D022 VAl₃ | GGA-PBE | mean atomic volume: 15 Å³ per atom
Pt₂Al₃ (space group P-3m1, #164), +1% uniaxial strain along [0001] | GGA-PBEsol | mean atomic volume: 16 Å³ per atom
Heusler ScPd₂Sn | GGA-PBEsol | mean atomic volume: 17 Å³ per atom; vs measured: volume 17.19 Å³/atom (diffraction)
L12 PdCu₃, +0.8% biaxial strain in the (001) plane | MEAM (force field) | mean atomic volume: 12 Å³ per atom; vs measured: unstrained PdCu3 (Pm-3m): volume 12.56 Å³/atom (diffraction)